Computed values

Formula, Symmetry, Theory, Remark, Result, measured
Nb3Co3Ge2Si, P-62m, PET-OMat-S (machine-learned potential), -, C44 120.0 GPa, -
RbLaGe2O6, P4/mmm, MACE-MPA-0 (machine-learned potential), -, C44 133.2 GPa, -
Mg3PdAu8, P-4m2, EAM (force field), -, C44 38.52 GPa, -
wurtzite InN, -, DFT (PBEsol), doubtful, C44 46.38 GPa; ν (Hill average) 0.328; Vickers hardness (empirical model) 7.906 GPa; longitudinal acoustic velocity (polycrystalline average) 5.449 km/s; vt (polycrystal) 2.754 km/s; θD^el 368.7 K, "Vickers hardness 11.2 GPa, Debye temperature 660 K (calorimetric, fit over narrow temperature range, heat capacity Debye fit); InN (P63mc): C44 55 GPa (film, grazing-incidence inelastic x-ray scattering)"